[HSE06+D3] Cd1 Cl4 Hg2 [C2/m]: formation energy from the elements = -0.91 eV/atom
[GGA-PBEsol] La1 N4 Os2 Sr1 [I4/mmm]: electron-phonon resistivity at 300 K = 9.1 micro-ohm cm
[r2SCAN meta-GGA] Al2 Cu1 Li1 Si1 [R3m], spin-paired calculation: formation energy from the elements = 0.20 eV/atom
[r2SCAN+rVV10] strontium metavanadate (SrV₂O₆) [C2/m]: formation energy from the elements = -2.83 eV/atom
[DFT-LDA] YP2O6F [I212121] (remark: without LO-TO splitting): top zone-centre optical mode = 1315 cm-1
[G0W0 from r2SCAN, before the exciton] As2 B1 Cs3 [C2/c]: calculated G0W0 band gap without excitonic effects = 2.91 eV
[r2SCAN, averaged at 300 K] Dion–Jacobson layered perovskite CsBa₂Ta₃O₁₀: direction-averaged hole mass = 1.98 m_e
[r2SCAN+rVV10] Ag1 K1 Te1 [P4/nmm]: static k value = 10.7
[GGA-PBEsol] B1 Na2 Pt2 [P4/mbm], wavelength: 633, thickness: 10: polarised reflectance contrast ΔR at 633 nm = 21 points
[an independent-particle absorption spectrum (r2SCAN+rVV10, shifted to G0W0's gap)] Cl3 In1 Mg1 [Pm-3m]: birefringence at 230 nm = 0.000, refractive index at 230 nm = 2.33, calculated optical absorption edge minus bandgap = 0.00 eV
[r2SCAN+rVV10] TlSCN [Pbcm]: D_calc = 5.24 g/cm3, energy relative to the most stable decomposition products = 172 meV per atom, cohesive energy = 4.49 eV/atom; vs experimental value: density 4.96 g/cm³
[r2SCAN+rVV10] Ba2ZrTe2S2 [I4/mmm]: net spin moment = 0.00 Bohr magnetons per atom
[r2SCAN+rVV10] Co1 Er1 Si2 [Cmcm] (remark: 4f levels left out): calculated bandgap = 0.00 eV
[HSE06 hybrid DFT] Cu1 Hf1 Se3 Tl1 [Cmcm]: calculated smallest valence-to-conduction band separation at the same k-point = 1.29 eV, calculated E_gap with SO coupling = 1.20 eV
[r2SCAN meta-GGA] TlBiSCl2 [Pnma]: electronic contribution to the dielectric constant from r2SCAN = 5.66
[r2SCAN meta-GGA] cobalt monoantimonide (CoSb) [P6/mmm]: D_calc = 8.83 g/cm3, energy relative to the most stable decomposition products = 224 meV per atom, cohesive energy = 3.51 eV/atom, DOS at the Fermi level = 0.35 per eV per atom; vs experimental value: CoSb (P63/mmc): density 8.8 g/cm³
[r2SCAN+rVV10] H2 S3 Y3 [I4/mmm]: volume per atom = 17.7 Å³/atom
[r2SCAN+rVV10] Cl1 Ge1 I1 [P6₃mc]: formation energy from the elements = -0.58 eV/atom
[r2SCAN meta-GGA] Cu1 Rh1 Zn2 [Fm-3m]: formation energy from the elements = -0.31 eV/atom
[a calculation of effective masses (r2SCAN on HSE06's structure, without spin-orbit coupling)] gahnite (zinc aluminate): energy separation between the VBM and the opposite-spin valence band edge = 0.00 eV
[at 0 K, r2SCAN+D4] LuBiI3Br3 [R3]: maximum rij^S = 2.12 pm/V, maximum n³r (clamped) = 19.3 pm/V, n³r^S/ε in the optimum orientation (ε ∥ applied field) = 2.08 pm/V
[r2SCAN+rVV10, at 0 K, by one route] CuI3 [Cm]: Ps = 28.1 μC/cm²
[GGA-PBEsol] Mo4 P1 Si1 [P4/mcc]: Allen–Dynes logarithmic average frequency = 20.6 meV, intrinsic London penetration depth = 55 nm, clean-limit coherence length = 87 nm, relative spread of the superconducting gap Δk across the Fermi surface = 42 %, product λ⟨ω²⟩ of EPC constant and mean square phonon frequency = 359 meV²
[r2SCAN meta-GGA] tantalum phosphide (TaP) [I4₁md]: calculated bandgap = 0.00 eV; vs experimental value: band gap 0 eV (metallic, no gap)
[vdW-DF3-opt2] As2 Ba1 Sn2 [R-3m]: calculated bandgap = 0.00 eV
[r2SCAN+rVV10] Au3 Ba1 K2 Sb3 [P6₃/mcm]: D_calc = 7.00 g/cm3, cohesive energy = 3.29 eV/atom, DOS at the Fermi level = 0.48 per eV per atom
[r2SCAN meta-GGA] N1 Re4 W1 [P3m1]: D_calc = 19.67 g/cm3, energy relative to the most stable decomposition products = 57 meV per atom, cohesive energy = 7.26 eV/atom, DOS at the Fermi level = 0.50 per eV per atom
[r2SCAN meta-GGA] Na2MgSiO4 [Pc]: D_calc = 2.68 g/cm3, energy relative to the most stable decomposition products = -9 meV per atom, cohesive energy = 5.16 eV/atom
[linear response in PBEsol] Al1 Li1 Mg1 Pt1 [F-43m]: electron-phonon coupling constant = 0.30
[r2SCAN meta-GGA] As2 Ca1 Ga2 [R-3m]: calculated Kane energy at the minimum direct band gap = 2.58 eV
[r2SCAN meta-GGA] NaAs3F10 [P63]: maximum thickness-mode coupling k_t² for longitudinal bulk acoustic waves = 7.6 %, maximum longitudinal piezoelectric strain coefficient = 19.0 pC/N, highest longitudinal piezoelectric stress constant = 0.29 C/m2, largest thin-film transverse piezoelectric coefficient e31,f = 0.16 C/m2, maximum piezoelectric voltage constant g33 = 337.4 mV m/N, maximum piezoelectric energy-harvesting FOM (e31,f)²/(ε_0ε_r) = 0.4 GPa
[r2SCAN meta-GGA] Na1 Pd3 [R-3m]: net spin moment = 0.00 Bohr magnetons per atom